Simulation summary

## Ta-Mn-Zn compound Ta3Mn8Zn (No. 156)
MACE-MPA-0 (machine-learned potential) results
bulk modulus: 203 GPa

## scandium carbide Sc3C2 (No. 164)
DFT-r2SCAN results
bulk modulus: 73 GPa

## Ca4SiGe3 (Cm), on the lattice of Sr4SiGe3
DFT-r2SCAN results
bulk modulus: 24 GPa

## Pb4H8N2S2 (No. 15)
rVV10 results
bulk modulus: 14 GPa

## zirconium sulfide ZrS2 (No. 186)
r²SCAN+D3(BJ) results
bulk modulus: 37 GPa
lab value: ZrS2 (P-3m1): bulk modulus = 32.7 GPa (powder, synchrotron XRD without pressure medium)

## Rh7Ag (Fm-3m)
LDA+SOC results
bulk modulus: 288 GPa

## InSnPS6 (No. 146)
MACE-MPA-0 (machine-learned potential) results
bulk modulus: 49 GPa

## calcium lanthanum oxide CaLa2O4 (No. 227)
DFT-r2SCAN results
bulk modulus: 97 GPa

## barium strontium oxide BaSr2O3 (No. 15)
MACE-MPA-0 (machine-learned potential) results
bulk modulus: 77 GPa

## Ni3In2Te2 (C2/m)
PET-OMat-S (machine-learned potential) results
bulk modulus: 74 GPa

## rubidium cadmium zinc fluoride Rb2CdZnF6 (No. 225)
optB88-vdW results
remark: doubtful: the differences between the cells may be largely numerical noise or rounding
bulk modulus: 76 GPa

## cesium potassium lithium antimonide CsKLiSb (No. 11)
AM05 results
bulk modulus: 13 GPa

## titanium tantalum carbide Ti3TaC3 (No. 63)
DFT-PBEsol results
bulk modulus: 239 GPa

## GeZrO3 (R3m)
DFT-PBEsol results
bulk modulus: 116 GPa

## MgSb2O6 (No. 162)
DFT-PBEsol results
bulk modulus: 123 GPa

## Mg-Rh-Al compound Mg2RhAl (No. 194)
DFT-HSE06 results
bulk modulus: 89 GPa

## zirconium platinum arsenide Zr3Pt4As4 (No. 121)
DFT-PBEsol results
bulk modulus: 128 GPa

## Cd7STe6 (No. 119)
Stillinger-Weber (force field) results
bulk modulus: 45 GPa

## potassium strontium cadmium antimonide K2SrCdSb2 (No. 115)
PET-OMAD-S (machine-learned potential) results
bulk modulus: 20 GPa

## yttrium titanium oxide Y3TiO (No. 221)
SevenNet-l3i5 (machine-learned potential) results
bulk modulus: 101 GPa

## Ag2CdPbS3Te (No. 8)
PET-OMat-S (machine-learned potential) results
bulk modulus: 43 GPa

## manganese gallium silicide Mn2Ga2Si (No. 164)
PET-OMat-S (machine-learned potential) results
bulk modulus: 106 GPa

## Mn-Pd-Ni compound Mn2Pd3Ni3 (No. 47)
SevenNet-l3i5 (machine-learned potential) results
bulk modulus: 146 GPa

## MgNa2SnS4 (I-4), on the lattice of MgNa2SnSe4
DFT-PBEsol results
bulk modulus: 15 GPa

## iron boride FeB2 (No. 191)
PET-OMat-S (machine-learned potential) results
bulk modulus: 199 GPa

## Fe-Ir-Mn-Ga compound FeIrMnGa (No. 216)
DFT-PBEsol results
bulk modulus: 197 GPa

## LiVPtZn (F-43m)
DFT-HSE06 results
remark: doubtful: a missing or small moment may come from starting with too little spin, or none
bulk modulus: 156 GPa

## Mo-Rh-Pt-Ni compound Mo4RhPt2Ni (No. 38)
MACE-MPA-0 (machine-learned potential) results
bulk modulus: 253 GPa

## In5PAs3Sb (No. 44)
DFT-PBEsol results
bulk modulus: 54 GPa

## Hf3Zr2TaN6 (P3m1)
DFT-PBEsol results
bulk modulus: 286 GPa

## wurtzite CdO, relaxed from Cmc2_1
DFT-PBEsol results
bulk modulus: 103 GPa
lab value: CdO (monteponite, Fm-3m): bulk modulus = 148 GPa (isothermal)

## Ti-Ta-Sn compound Ti2TaSn (No. 131)
PET-OMat-S (machine-learned potential) results
remark: doubtful: the cell is unstable against strain in DFT
bulk modulus: 126 GPa